compound & symmetry & system & method & remark & result & measured \\
\hline
Ta2Nb2C2TeS & Pmm2 & 1 + 1 superlattice & DFT-PBE & - & ΔE_f -0.31 eV per atom & - \\
Au2CuPdIn3Sn & Pm & 2 + 2 superlattice & PET-OMAD-S (machine-learned potential) & - & Hill shear modulus 14.45 GPa; Hill Young's modulus E_H 41.05 GPa & - \\
ZrHfSeSTe2 & No. 6 & 1 + 1 superlattice & DFT (LDA) & - & ΔE_f -1.25 eV per atom & - \\
Ba2Sb (barium antimonide) & No. 139 & - & PET-OMAD-S (machine-learned potential) & - & atomic volume 41.2 Å³ per atom & - \\
BaSrTi2O6 (BST 50/50) & No. 123 & 2 + 2 superlattice & DFT-r2SCAN & - & conduction-band effective mass 0.63 m0 & - \\
cubic Laves phase Pt2Sr & - & - & DFT-PBEsol & - & calculated band gap E_g 0.00 eV & band gap 0 eV (C15, a metal, no gap) \\
Fe2CoAu intermetallic & No. 47 & - & PET-OMat-S (machine-learned potential) & - & Hill shear modulus 52.17 GPa; Hill Young's modulus E_H 136.5 GPa; highest Γ-point phonon frequency of the simulation cell 251.3 cm⁻¹ & - \\
LaYAl2O6 & R32 & 1 + 1 superlattice & PBE0@PBE & - & calculated band gap E_g 7.40 eV & - \\
InGaN2 (indium gallium nitride) & No. 8 & - & GW (G₀W₀@PBE) & - & calculated band gap E_g 0.84 eV & In0.5Ga0.5N (alloy, wurtzite, P63mc): band gap 1.75 eV (film, 295 K, optical absorption) \\
Ag5CuSn2 intermetallic & No. 25 & - & DFT (LDA) & - & DOS within ~0.4 eV of E_F 0.280 states/eV per atom & - \\
GeSc2Se2Te2 & - & sheet, two layers, turned 180°, Se over Te & DFT-HSE06 & doubtful: the step to a band edge, which was taken from another method's bands, may not hold here & calculated band gap E_g 0.00 eV & - \\
CoPtPdNi intermetallic & No. 47 & - & DFT-PBEsol & - & DOS within ~0.4 eV of E_F 1.416 states/eV per atom; spin polarisation in the vicinity of the Fermi level -63.19 %; maximum local spin moment 1.974 μ_B & - \\
In2AlGaAs2Bi2 & Pmm2 & 2 + 2 superlattice & DFT-r2SCAN & doubtful: it includes the strain energy of another functional's geometry & ΔE_f -0.18 eV per atom & - \\
antiperovskite Mn3GaC & Pm-3m & - & DFT-r2SCAN & doubtful: it includes the strain energy of another functional's geometry & ΔE_f -0.02 eV per atom & - \\
WSiGe & Cmme & 2 + 2 superlattice & DFT (LDA) & - & average distance from Ge to its 10 nearest neighbors 2.660 Å & - \\
TiZrSe2S2 & No. 156 & 4 + 4 superlattice & PBE+D3(BJ) & - & atomic volume 21.1 Å³ per atom & - \\